DFT results

NdY3S6 (P21/m)
functional: r2SCAN+rVV10
enthalpy of formation: -2.43 eV per atom

BaTa2O6 (P4/m)
functional: r²SCAN
calculated band gap: 2.89 eV
expt.: BaTa2O6 (orthorhombic): band gap 4.1 eV

Cu4NiAl3S8 (P-4), neutral copper monovacancy (V_Cu)
functional: r²SCAN
vacancy-induced change in total magnetic moment: 0.03 μ_B

VRu3Ir3 (P63/m)
functional: r²SCAN
enthalpy of formation: -0.28 eV per atom

SrMn4(PO4)6 (R-3)
functional: r2SCAN+U
calculated band gap: 2.00 eV

(001)-oriented Cu2BeSiS4 surface (I-42m), slab: large
functional: the study of adsorption in HSE06 (starting from r2SCAN's structures)
ΔE_ads(CO) at the HSE06 level: -0.80 eV

Ba2LuTaO6 (I4/m)
functional: r²SCAN
D_calc: 8.16 g/cm^3
decomposition energy ΔEd (compound minus competing phases): -99 meV/atom
energy of cohesion: 6.80 eV per atom

Cs2HfS4 (Cmcm)
functional: r2SCAN+rVV10
volume per atom: 30.2 Å³ per atom

Rh4PdCu4Zn7Ge2 (P4/mmm)
functional: r2SCAN+rVV10
calculated band gap: 0.00 eV

AgCuGaBS4 (P222_1)
functional: r2SCAN+rVV10
shear elastic modulus: 36 GPa
tensile modulus: 96 GPa

Ir5B2P (I4/mcm)
functional: r²SCAN
enthalpy of formation: -0.01 eV per atom

SrBON (P-1)
functional: HSE
calculated direct gap Eg^dir: 4.73 eV
calculated electronic band gap Eg with SOC included: 4.72 eV
D_calc: 4.15 g/cm^3
decomposition energy ΔEd (compound minus competing phases): 5 meV/atom

Sr3MgCdAs2Se2 (P2/m)
functional: r2SCAN+rVV10
calculated band gap: 1.61 eV

Ti3Co4Be7Si (R-3m)
functional: r²SCAN
volume per atom: 10.5 Å³ per atom

Ba5(BO3)3Br (Pnma)
functional: r2SCAN+rVV10
shear elastic modulus: 26 GPa
tensile modulus: 68 GPa

corundum-type Ti2O3 (R-3c), (01-12) surface
functional: r²SCAN
remark: on (01−12), C next to Ti, H to O
r2SCAN activation energy for CH4 dissociation from the gas phase: 1.28 eV
CH4 dissociation barrier relative to the adsorbed molecule at the r2SCAN level: 1.49 eV
energy of the CH4 dissociation transition state with the r2SCAN functional: 1.28 eV
r2SCAN energy of CH4 fragments coadsorbed on neighboring sites: 1.05 eV

Bi2O3 (P1)
functional: r²SCAN
enthalpy of formation: -1.26 eV per atom
expt.: Bi2O3 (P21/c): formation enthalpy -577 kJ/mol, or -1.196 eV/atom (298 K)

BaMgPd (P4/nmm)
functional: GGA-PBEsol
enthalpy of formation: -0.47 eV per atom

La6CrO12 (R-3)
functional: r2SCAN, with faces that a learned potential relaxed and DFT didn't
nanoparticle formation energy ΔEf at a size of 5 nm, using slab models relaxed only with a machine-learned interatomic potential: -3.154 eV per atom

Ta26W3Bi (P4/mmm)
functional: r2SCAN+rVV10
net magnetic moment μ: 0.00 μ_B/atom

HgBe2Te3 (Cmc2_1), interstitial hydrogen (H_i)
functional: the study of a defect (r2SCAN+rVV10, against HSE06's band edges)
mid-gap defect formation energy in the most favourable chemical-potential limit: 1.97 eV

BaCu3Al2 (Cmcm)
functional: r²SCAN
bulk elastic modulus: 69 GPa

Li5Zr6PtCu24 (P-4m2)
functional: GGA-PBEsol
volume per atom: 13.5 Å³ per atom

MoZn12 (Im-3), (310) surface
functional: r²SCAN
surface formation energy: 0.88 J m-2

RbLa4InSb2Te2 (R-3m)
functional: r2SCAN+rVV10
D_calc: 5.61 g/cm^3
decomposition energy ΔEd (compound minus competing phases): 126 meV/atom
energy of cohesion: 4.45 eV per atom
Fermi-level density of states: 0.40 per eV per atom

Ca7Al (Fm-3m)
functional: r²SCAN
net magnetic moment μ: 0.00 μ_B/atom

TlTaO3 (Fd-3m)
functional: HSE
calculated band gap: 1.02 eV

BeAl2O4 (Fd-3m)
functional: r²SCAN
calculated derivative of the energy gap with respect to ln V: -11.75 eV
dE_g/dP: 51.4 meV per GPa
calculated hydrostatic deformation potential of the lowest direct gap (dE_g^dir/dlnV): -11.75 eV

BaCuSi (P213), (201) surface
functional: GGA-PBEsol
electron work function: 3.10 eV

ReI3 (Pmmn)
functional: r2SCAN+rVV10
volume per atom: 33.9 Å³ per atom
expt.: ReI3 (P21/m): volume 35.92 Å³/atom (diffraction)

Cs2Ba2Mn3TeO12 (P-3m1)
functional: r2SCAN+U
shear elastic modulus: 17 GPa
tensile modulus: 48 GPa

Cs2Cu3Se4 (C2/m)
functional: r²SCAN
enthalpy of formation: -0.62 eV per atom